Simulation summary

With optB88-vdW, we obtain for AgPtW (#129) a lowest optical phonon frequency at Γ (imaginary shown as negative) of 32.77 cm^-1.
Calculations on NiSi$_{2}$P$_{3}$ (#44) (+3% strain applied along the [100] axis) with GGA-PBEsol yield a lowest optical phonon frequency at Γ (imaginary shown as negative) of 128.8 cm^-1.
Calculations on PdSb2Zn (#164) with GGA-PBEsol yield a computed E$_{g}$ of 0.00 eV.
With rVV10, we obtain for CrV$_{2}$S$_{6}$ (#162) a density of states within about 0.4 eV of the Fermi energy of 0.597 states/eV per atom, a spin polarization near the Fermi level of -16.53 %, a polycrystalline shear modulus in the Voigt-Reuss-Hill approximation of 26.07 GPa, a Young's modulus E in the Hill approximation of 65.24 GPa, a highest zone-center phonon frequency of the computed cell of 380.1 cm^-1 and a maximum local spin moment of 2.078 μ_B.
With r²SCAN, we obtain for CdSnO3 (P21/m) (-2.25% uniaxial strain along [010], other dimensions held) an ε$_{s}$ of 9.1.
Calculations on ScIn3AlN5 (R3m) with HSE yield a computed E$_{g}$ (direct) of 1.488 eV.
With HSE, we obtain for Pd$_{5}$Hf (#65) (same cell size and shape as VPd$_{5}$) a lowest optical phonon frequency at Γ (imaginary shown as negative) of 115.2 cm^-1.
Calculations on MoRuSi$_{4}$C$_{6}$ (#156) with LDA (remark: doubtful: it includes the strain energy of another functional's geometry) yield a ΔE$_{f}$ of 0.14 eV/atom.
Calculations on Mg$_{4}$As$_{2}$O (#139) with MS-PBEl yield a computed E$_{g}$ (direct) of 1.819 eV.
Calculations on InNaSe$_{2}$ (#164) (-3% (0001) biaxial strain) with PET-OMat-S (machine-learned potential) yield a mean atomic volume of 24.0 Å^3/atom. Experiment gives unstrained InNaSe2 (R-3m) a volume of 23.79 Å³/atom (diffraction).
Calculations on BaB$_{2}$SiO$_{6}$ (#148) with r²SCAN yield a ΔE$_{f}$ of -2.91 eV/atom.
Calculations on SnPb$_{4}$S$_{4}$Se (#166) (-2% (0001) biaxial strain) with HISS yield a mean atomic volume of 25.9 Å^3/atom.